PET-OMAD-S (machine-learned potential) predicts that RbCdAsBr3Cl3 (space group P1) (in the unit cell of RbCdSbBr3Cl3) has a min. optical phonon freq. at Γ (imag. as negative) of 27.05 cm-1.
WC predicts that LaPd2As2 (space group I4/mmm) has a calculated band gap of 0.0 eV. Experimentally, it has a band gap of 0 eV (ThCr2Si2 type, collapsed tetragonal, a metal, no gap).
mBEEF gives YCo4Ga (space group F-43m) a DOS within ~0.2 eV of EF of 1.069 states/eV per atom, a near-EF spin polarization of -52.12 % and a highest spin magnetic moment among all atomic sites of 1.337 μB. In the lab, YCo4Ga (alloy, P6/mmm) shows an ordered moment of 0.7 μB (for Co, 2 K, powder neutron diffraction).
DD-RSH-CAM gives LiInO2 (space group I-42d) a calculated band gap of 4.6 eV. In experiments on LiInO2 (I41/amd), the optical gap is 4.0 eV (from a Tauc plot, at an unstated temperature, by diffuse reflectance, on a powder).
SevenNet-l3i5 (machine-learned potential) predicts that InMnVBr6 (space group P312) has a formation energy from the elements of -0.9 eV/atom.
rVV10 gives TiMo2S4Se2 (space group P-3m1) a K0 of 46 GPa.
rev-vdW-DF2 gives Mg3GeO (space group Pm-3m) an atomic volume of 15 Å³ per atom.
SCAN predicts that SrMg2Sb2 (space group I4/mmm) (in the unit cell of SrMg2Bi2) has a calculated direct gap Eg,dir of 1.238 eV.
HSE12s gives Ti4SbN2S (space group P-6m2) a calculated band gap of 0.0 eV.
DFT (r2SCAN) gives NaIrF6 (space group R-3) (ε_[1-100] = +1.5%, uniaxial) a theoretical density of 4.672 g/cm3 and an avg. NN distance rNN of 1.935 Å.
DFT (r2SCAN) gives LaCo2Ga2 (space group I4/mmm) (remark: without LO-TO splitting) a highest Γ-point phonon frequency of 286 cm-1.
vdW-DF2 gives TiRuRhGe (space group F-43m) (on the lattice of MnRuRhGe) a DOS within ~0.2 eV of EF of 1.377 states/eV per atom and a mean Fermi velocity ⟨vF⟩ of 1.592 10⁵ m/s.
DFT-LDA predicts that ZrPdSn (space group P63/mmc) has a formation energy from the elements of -0.8 eV/atom.
DFT (r2SCAN) gives TiHfIr2 (space group P4/mmm) a phonon contribution to the basal-plane electrical resistivity at 300 K of 24.84 micro-ohm cm, a phonon-limited electrical resistivity ρc at 300 K of 22.41 micro-ohm cm, an electron-phonon interaction constant lambda of 0.517 and an electron mean free path (EMFP) at 300 K of 6.756 nm.
r2SCAN+rVV10 gives MgSnF6 (space group R-3) an atomic volume of 13 Å³ per atom.
DFT (PBEsol) predicts that Mg2Sn2Se3Te (space group Cm) (-2% biaxial strain in the (100) plane) has a min. optical phonon freq. at Γ (imag. as negative) of 66.09 cm-1.
DFT-LDA gives CaMgS2 (space group Cmcm) (remark: doubtful) a directional harmonic mean hole mass ⟨1/mh*⟩⁻¹ of 0.819 mₑ.
PET-OMat-S (machine-learned potential) gives In3BN3P (space group P3m1) an atomic volume of 15 Å³ per atom.
r2SCAN+D3(BJ) predicts that K3Cd2Cl7 (space group I4/mmm) has a calculated band gap of 3.3 eV.
DFT (PBEsol) predicts that Ta3NbAs4S4 (space group Pm) has a formation energy from the elements of -0.6 eV/atom.
DFT (PBEsol) predicts that TaNbCN (space group Pmm2) has an atomic volume of 11 Å³ per atom.
DFT (r2SCAN) predicts that ScGaZnO4 (space group R3m) has a theoretical density of 5.141 g/cm3, an avg. NN distance rNN of 1.964 Å, an a-axis length of 3.271 Å, a unit cell dimension c of 25.52 Å and an avg. NN distance at the Sc site (6 neighbors) of 2.139 Å.
DFT (PBEsol) gives KAgSe (space group P4/nmm) an atomic volume of 25 Å³ per atom. In the lab, it shows a volume of 25.84 Å³/atom (diffraction).
DFT (r2SCAN) gives MgPSe2Br (space group C2/m) (remark: doubtful) a directional harmonic mean hole mass ⟨1/mh*⟩⁻¹ of 0.895 mₑ.
HISS gives MgTiIrRh (space group F-43m) (remark: without LO-TO splitting) a highest Γ-point phonon frequency of 359 cm-1.
PET-MAD-S 1.6 (machine-learned potential) gives LiScSeTe (space group P3m1) a K0 of 39 GPa.
DFT (r2SCAN) gives BaSr3C8 (space group C2) an average high-frequency dielectric constant of 3.372 and a polarization-averaged long-wavelength refractive index of 1.836.
HISS gives Al2B4AsP5 (space group Cm) a calculated band gap of 1.3 eV.
PET-OMAD-S+D3(BJ) (machine-learned potential) gives LiYSSe (space group R3m) a single-crystal elastic constant C44 of 29.48 GPa, a polycrystalline Poisson's ratio ν (Hill average) of 0.235, an isotropic aggregate VP of 4.777 km s⁻¹, a polycrystalline transverse sound velocity of 2.811 km s⁻¹ and a ΘD (elastic) of 342.7 K.
WC predicts that Ca3Se2Te (space group P-3m1) has a calculated band gap of 1.5 eV.
PBEsol+U predicts that Cs3VO2S2 (space group Imm2) has an atomic volume of 31 Å³ per atom.
GFN1-xTB (tight binding) gives B2PAs (space group P-4m2) (8 GPa) an atomic volume of 12 Å³ per atom.